DFT results

Compound; Symmetry; System; expt.; Method; Remark; Result
BiScSr2O6; No. 123; -; -; WC; doubtful: it includes the strain energy of another functional's geometry; heat of formation -2.5 eV atom⁻¹
RuSrO3; No. 74; +0.75% biaxial strain in the (001) plane; -; PBE; -; "first-shell Ru bond distance (max.) 2.018 Å; lattice strain perpendicular to the (001) planes -0.637 %"
Hg2PBr; No. 160; -; -; PBE+D3; -; calculated bandgap 0.0 eV
WNbS4; -; freestanding sheet; -; PBE; -; electronic DOS in a window of about ±0.2 eV centered on the Fermi energy 0.449 states/eV per atom
VLi2O2; No. 12; -; -; rSCAN; -; largest local spin magnetic moment μ_spin 2.489 Bohr magnetons
ZnMg3O4; No. 65; -; -; GW (G0W0 from PBE); -; calculated bandgap 5.6 eV
Na3As-type Na3Sb; -; +1.5% biaxial strain in the (0001) plane, other dimensions held; unstrained Na3Sb (α, P63/mmc): band gap = 1.1 eV; PBEsol; -; calculated minimum direct energy gap 0.389 eV
Li2La; No. 191; -; -; PET-MAD-S 1.6 (machine-learned potential); -; "G_VRH 9.58 GPa; E_Hill 24.50 GPa; elastic constant C11 29.69 GPa; elastic constant C12 12.78 GPa; elastic constant C13 10.13 GPa; elastic constant C33 42.18 GPa"
Cr; Im-3m; -; volume = 11.99 Å³/atom (diffraction); PW91; doubtful; cell volume per atom 12 Å^3/atom
AlIn2Sb3; No. 119; -; -; r²SCAN; -; calculated bandgap 0.6 eV
CsCu2I3; Cmcm; -; -; HSE06; -; calculated minimum direct energy gap 3.603 eV
Ga7InP5As3; No. 8; -1% uniaxial strain along [010]; -; PBE; -; "lattice parameter a 26.25 Å; unit-cell edge length b 3.955 Å; unit-cell parameter c 6.944 Å; ρ_calc 4.545 g/cm^3; mean nearest-neighbour distance 2.410 Å; shortest As nearest-neighbour distance 2.467 Å"